DFT results

Ge$_{4}$SSe$_{3}$ (No. 26), freestanding sheet, 2 layers by optB88-vdW (remark: doubtful) -> VBM depth below vacuum 4.87 eV
Li3GaAl2O6 (C2/m), (100) surface, 4.3 Å film by PBE0@PBE -> VBM depth below vacuum 6.24 eV
Na3As-type lithium phosphide(11$\bar{2}$0) surface, 8.5 Å film by DFT-r2SCAN -> VBM depth below vacuum 4.07 eV
disilicon dinitride oxide, film with its surfaces parallel to the (110) planes, about 14 Å thick, with As for the outermost N by revPBE+D3 -> VBM depth below vacuum 5.40 eV
cadmium telluride, film with its surfaces parallel to the (110) planes, about 9 Å thick by DFT (LDA) -> VBM depth below vacuum 5.42 eV
chalcopyrite CuAlS2 (I-42d), (110) surface, 5.7 Å film by DFT-PBE -> VBM depth below vacuum 5.70 eV
hafnia, film with its surfaces parallel to the (100) planes, about 12 Å thick, with Se for the outermost O by WC -> VBM depth below vacuum 5.32 eV
tungsten disulphide, freestanding sheet by DFT-r2SCAN -> VBM depth below vacuum 5.92 eV
zinc-blende gallium(III) phosphide(110) surface, 15.4 Å film by DFT-PBEsol -> VBM depth below vacuum 5.30 eV; vs observed: ionisation energy 6.01 eV ((110) face)
Ga$_{3}$AlAs$_{4}$(11$\bar{2}$0) surface (No. 160), 8.0 Å film by DFT (LDA) -> VBM depth below vacuum 5.12 eV
BeZn2S3 (P3m1), (11-20) surface, 7.3 Å film by DFT-r2SCAN -> VBM depth below vacuum 6.47 eV
zinc germanium nitride(11$\bar{2}$0) surface (No. 160), 4.8 Å film by DFT (LDA) -> VBM depth below vacuum 5.83 eV
beta-gallium(II) selenide, freestanding sheet, 1 layer by r2SCAN+D3(BJ) -> VBM depth below vacuum 6.15 eV; vs observed: GaSe (P-6m2): ionisation energy 5.4 eV (ultraviolet photoemission in ultrahigh vacuum)
MoSTe, freestanding sheet by DFT-r2SCAN (remark: doubtful) -> VBM depth below vacuum 4.51 eV
AgP2VSe6 (C2), sheet, 1 layer by HSE03 (remark: doubtful: this k-mesh is coarse for a metal) -> VBM depth below vacuum 5.99 eV
scheelite-type barium tungstate(001) surface, 6.5 Å film by DFT-PBE -> VBM depth below vacuum 6.83 eV
niobium(V) oxide(010) surface (No. 59), 6.4 Å film by HSE06@PBE -> VBM depth below vacuum 6.96 eV; vs observed: Nb2O5 (phase not stated): ionisation energy 7.79 eV
BeSnAs$_{2}$(11$\bar{2}$0) surface (No. 160), 8.0 Å film by SCAN -> VBM depth below vacuum 5.11 eV
LiAg$_{3}$Cl$_{4}$(100) surface (No. 12), 19.1 Å film by DFT-PBE -> VBM depth below vacuum 6.02 eV
WSTe (No. 164), freestanding sheet, 1 layer by rev-vdW-DF2 (remark: doubtful) -> VBM depth below vacuum 4.54 eV
SnGeSeTe(11$\bar{2}$0) surface (No. 160), 6.3 Å film by MS2 -> VBM depth below vacuum 4.80 eV
Hf$_{2}$ZrSe$_{6}$ (No. 12), freestanding sheet, 3 layers by DFT-PBEsol -> VBM depth below vacuum 5.45 eV
In$_{2}$SeS (No. 6), freestanding sheet, 2 layers by rev-vdW-DF2 -> VBM depth below vacuum 6.05 eV
Ga$_{2}$NP(11$\bar{2}$0) surface (No. 156), 5.3 Å film by PBEsol+D3(BJ) -> VBM depth below vacuum 5.42 eV
MgZnSe$_{2}$(10$\bar{1}$0) surface (No. 186), 3.6 Å film by PBE0@PBE -> VBM depth below vacuum 7.07 eV
MoW$_{2}$S$_{3}$Te$_{3}$, freestanding sheet by optB86b-vdW (remark: doubtful) -> VBM depth below vacuum 5.97 eV
zirconium orthosilicate, film with its surfaces parallel to the (001) planes, about 8 Å thick, with Se for the outermost O by DFT-PBEsol -> VBM depth below vacuum 4.77 eV
wurtzite gallium antimonide(11$\bar{2}$0) surface (No. 186), 8.6 Å film by DFT-PBEsol -> VBM depth below vacuum 4.80 eV; vs observed: GaSb (F-43m): ionisation energy 4.8 eV (photoemission threshold)
Sc$_{2}$InN$_{3}$(110) surface (No. 139), 4.5 Å film by DFT (LDA) -> VBM depth below vacuum 4.27 eV
ilmenite NiTiO3 (R-3), (10-11) surface, 8.4 Å film by DFT-r2SCAN -> VBM depth below vacuum 6.14 eV
wurtzite gallium(III) nitride(10$\bar{1}$0) surface (No. 186), 11.2 Å film by DFT (LDA) -> VBM depth below vacuum 6.04 eV; vs observed: GaN (P63mc): ionisation energy 7.5 eV (p-type; sum of electron affinity and band gap)
MnBi$_{2}$S$_{2}$Te$_{2}$ (No. 160), freestanding sheet, 1 layer by rev-vdW-DF2 (remark: doubtful) -> VBM depth below vacuum 4.65 eV